crystal, space group, case, method, average volume per atom [Å³ per atom], measured
KLiO6Ta2, Pmm2, -, MACE-MPA-0 (machine-learned potential), 13.0, -
CoO3Sc, P6_3/mmc, at 3 GPa, PET-OMat-S (machine-learned potential), 10.9, -
ordered Sn0.375Ge0.625, P3m1, +2.25% [11-20] uniaxial strain, MACE-MPA-0 (machine-learned potential), 28.0, -
Fe3CoPd3Ni5, Pmm2, -, EAM (force field), 12.2, -
MgO3Zn2, Cc, -3% [001] uniaxial strain, rigid-ion Morse (force field), 11.6, -
SnNbS2Se2, P3m1, -, PBE+D3(BJ), 21.3, -
MoO5P, P4/n, -, MACE-MPA-0 (machine-learned potential), 12.5, "MoO5P (Cc): volume = 12.23 Å³/atom (300 K, diffraction)"
BaO6SrZr2, Imm2, +2.4% [001] uniaxial strain, SevenNet-l3i5 (machine-learned potential), 15.0, -
AlNbO7Sr3, I4mm, -, PBEsol, 13.0, -
CSi7, P-43m, +2% [001] uniaxial strain, Tersoff (force field), 17.1, -
ordered Hf0.75Zr0.25Se2, C2/m, -, PBE, 25.3, -
NbSi6Ta2, C222, -1% equibiaxial strain in (001), PBEsol, 14.1, -
HfO6Sr2Ti, P4/mmm, at 3 GPa, optB88-vdW, 13.0, -
NbO4Sc, Cmmm, -, PBE, 12.1, -
monoclinic CoGeO3, -, spin-unpolarized, PBEsol, 10.2, CoGeO3 (C2/c): volume = 11.11 Å³/atom (diffraction)
Al2LuO6Y, R32, -, MACE-MPA-0 (machine-learned potential), 10.2, -